{"formula": "rock-salt stannous sulfide", "sg": "Fm-3m", "xc": "DFT-PBEsol", "average volume per atom [Å3/atom]": 23.7, "measured": "volume 24.39 Å³/atom (diffraction)"}
{"formula": "W4Se7S", "sg": "Cm", "xc": "PET-OMAD-S+D3(BJ) (machine-learned potential)", "average volume per atom [Å3/atom]": 18.6}